Simulation summary

Calculations on rhombohedral NaUO₄ (R3̄m) ((0001) biaxial strain, ε = +3.6%) with GGA-PBEsol (remark: doubtful: two programs disagree under PBEsol) yield a strain energy of 29.34 meV atom⁻¹.

As measured, unstrained GdGa2 (P6/mmm) has a volume of 21.30 Å³/atom (diffraction). Calculations on hexagonal GdGa₂ (P6/mmm) (uniaxially strained by +2% along [11̄00]) with PET-OMat-S (machine-learned potential) yield a volume per atom of 21.8 Å3/atom.

With r2SCAN+SOC, we obtain for Ta4Pd3Au (Pm) (-0.5% biaxial strain in the (100) plane) an electronic DOS in a window of about ±0.2 eV centered on the Fermi energy of 0.658 states/eV per atom.

With RS-DDH, we obtain for rhombohedral Cs₂Rb₂HgSb₂ (R3̄m) a theoretical band gap Eg of 1.60 eV.

Measurements on unstrained TiPt8 (I4/mmm) find a = 8.312, c = 3.897 Å (diffraction). With r²SCAN, we obtain for tetragonal TiPt₈ (I4/mmm) (uniaxially strained by +0.5% along [001]) an a of 8.343 Å, a lattice parameter c of 3.935 Å, a density of 19.51 g/cc, an average nearest-neighbor distance of 2.726 Å, a shortest center-to-vertex distance in the Ti coordination polyhedron of 2.743 Å and a longest Ti–neighbour distance in the first coordination sphere of 2.744 Å.

With GW (G0W0@HSE06), we obtain for rhombohedral Cs₅AuAs₂ (R3̄m) a theoretical band gap Eg of 1.72 eV.

Calculations on Ca2MoSeO8 (I-4) with PET-MAD-S 1.6 (machine-learned potential) yield a volume per atom of 12.7 Å3/atom.

With r²SCAN, we obtain for orthorhombic Cu₂SnSe₂Te (Imm2) an E_f of -0.27 eV atom⁻¹.

Calculations on VRh (P4/mmm) with SCAN yield an electronic DOS in a window of about ±0.2 eV centered on the Fermi energy of 1.038 states/eV per atom and an average electron speed at the Fermi level of 4.484 10⁵ m/s.

With GGA-PBEsol, we obtain for YSc4N5 (I4/m) a volume per atom of 11.8 Å3/atom.

With PBEsol+D3(BJ), we obtain for tetragonal Na₂La₂AsCl₅ (I4/mmm) a theoretical band gap Eg of 0.00 eV.

With GGA-PBEsol, we obtain for orthorhombic Y₂Co₈SiGe (Immm) an electronic DOS in a window of about ±0.4 eV centered on the Fermi energy of 1.443 states/eV per atom, a spin polarization near EF of -55.37 % and a largest atomic spin magnetic moment of 0.892 μ_B.

Calculations on AgGe2P3 (Imm2) with HSE06 yield a modulus of rigidity (Hill average) of 41.87 GPa, an isotropic Young's modulus in the Voigt–Reuss–Hill (VRH) scheme of 107.0 GPa, an isotropic Poisson ratio (VRH) of 0.277, a longitudinal sound velocity vl (polycrystalline) of 5.445 km s⁻¹, a transverse sound velocity vt of the polycrystalline aggregate of 3.023 km s⁻¹ and a θD from elastic constants of 363.9 K.

Calculations on Hf2O3 (C2/m) (+1.5% uniaxial strain along [010], other dimensions held) with PET-OMAD-S (machine-learned potential) yield a strain energy of 2.512 meV atom⁻¹ and a uniaxial stress (+ tensile, − compressive) of 4.207 GPa.

Measurements on CuAlSnSe4 (tetragonal) find a band gap of 1.9 eV. Calculations on CuAlSnSe4 (I-4) with HSE06 yield a theoretical band gap Eg of 1.80 eV.

Calculations on AlMnNi2C (P4/mmm) with PET-OMat-S (machine-learned potential) (remark: without LO-TO splitting) yield a highest-frequency Γ mode without LO–TO splitting of 670 cm⁻¹.

Calculations on Zn5Sc3 (Cmmm) with PET-OMAD-S (machine-learned potential) yield a bulk modulus B0 of 78 GPa.

With LDA, we obtain for trigonal SnPtS₃Te (P3m1) an electronic DOS in a window of about ±0.2 eV centered on the Fermi energy of 0.354 states/eV per atom.

Calculations on RbK2P (Pm-3m) with r2SCAN+SOC (remark: doubtful: it includes the strain energy of another functional's geometry) yield an E_f of -0.08 eV atom⁻¹.

Calculations on AuNi2Sn2 (Pmma) with GGA-PBEsol yield an E_f of -0.27 eV atom⁻¹.

Calculations on rhombohedral VRe₃Te₈ (R3̄m) (at the lattice parameters of VMn₃Te₈) with r2SCAN+rVV10 yield an electronic DOS in a window of about ±0.4 eV centered on the Fermi energy of 0.767 states/eV per atom, a spin polarization near EF of 32.86 % and a largest atomic spin magnetic moment of 1.605 μ_B.

Calculations on monoclinic CdSn₅Te₆ (C2/m) ((001) biaxial strain, ε = +1%) with r²SCAN yield an a of 7.814 Å, a b-axis lattice constant of 13.54 Å, a lattice parameter c of 7.682 Å, a density of 6.387 g/cc, an average nearest-neighbor distance of 3.133 Å and a shortest center-to-vertex distance in the Sn coordination polyhedron of 3.165 Å.

With r2SCAN+D4, we obtain for orthorhombic C₂HCl₅ (Pnma) (at a pressure of 1.5 GPa) a hole effective mass mh* harmonically averaged over directions of 2.771 mₑ.

With HSE06, we obtain for rhombohedral Na₄BaAs₂ (R3̄m) ((101̄0) biaxial strain, ε = +2%) an effective mass of electrons of 0.11 mₑ.

With HSE06, we obtain for monoclinic MgAl (C2/m) (remark: doubtful) an average electron speed at the Fermi level of 11.58 10⁵ m/s.

With MS-B86bl, we obtain for rhombohedral InB₄P₅ (R3m) an electronic DOS in a window of about ±0.2 eV centered on the Fermi energy of 0.168 states/eV per atom.

Calculations on trigonal Co₃Pd₂Fe₃ (P3m1) with HSE06 yield a net magnetic moment μ of 1.95 μB/atom.

Measurements on GaBr2 (phase not stated) find a density of 3.471 g/cm³. Calculations on monoclinic GaBr₂ (Cm) with r2SCAN+rVV10 yield an a of 7.976 Å, a b-axis lattice constant of 9.589 Å, a lattice parameter c of 6.301 Å, a density of 3.925 g/cc, an average nearest-neighbor distance of 2.460 Å and a conventional unit-cell parameter β of 126.3 degrees.

Calculations on A15 Mo₃Al ((111) biaxial strain, ε = +0.75%) with EAM (force field) yield a strain energy of 1.926 meV atom⁻¹ and an average in-plane normal stress (+ tensile, − compressive) of 2.496 GPa.

With PBEsol+SOC, we obtain for ScTiCu4 (P4/mmm) an electronic DOS in a window of about ±0.2 eV centered on the Fermi energy of 0.456 states/eV per atom, a largest atomic spin magnetic moment of 0.229 μ_B and a largest orbital moment magnitude on any atom of 0.003 μ_B.

Calculations on tetragonal HgSe (I4/mmm) with LDA yield an electronic DOS in a window of about ±0.2 eV centered on the Fermi energy of 0.456 states/eV per atom and an average electron speed at the Fermi level of 7.572 10⁵ m/s.

Calculations on rhombohedral Ge₆SnTe₈ (R3̄) with MS2 (remark: doubtful: it includes the strain energy of another functional's geometry) yield an E_f of -0.02 eV atom⁻¹.